{"formula": "MnIrCoPb", "sg": "Imm2, No. 44", "xc": "HSE12s", "atomic volume [Å³ per atom]": 16}
{"formula": "CsAlH2", "sg": "Cmcm, No. 63", "xc": "hybrid DFT (HSE06)", "atomic volume [Å³ per atom]": 24}
{"formula": "Rh4Ni3Ag", "sg": "P-4m2, No. 115", "xc": "DFT-PBEsol", "atomic volume [Å³ per atom]": 13}
{"formula": "Ru3PtGa4", "sg": "R-3m, No. 166", "xc": "DFT-PBEsol", "atomic volume [Å³ per atom]": 14}
{"formula": "rock salt KH", "xc": "r2SCAN+D3(BJ)", "atomic volume [Å³ per atom]": 22, "experimental value": "volume 23.15 Å³/atom (diffraction)"}
{"formula": "Fe4P2O11", "sg": "P-1, No. 2", "xc": "DFT (r2SCAN)", "remark": "not the ground state", "atomic volume [Å³ per atom]": 11}
{"formula": "In2Ga3PAs4", "sg": "Imm2, No. 44", "xc": "hybrid DFT (HSE06)", "atomic volume [Å³ per atom]": 24}
{"formula": "LaCo2SiN", "sg": "Cmcm", "xc": "DFT-PBEsol", "atomic volume [Å³ per atom]": 14}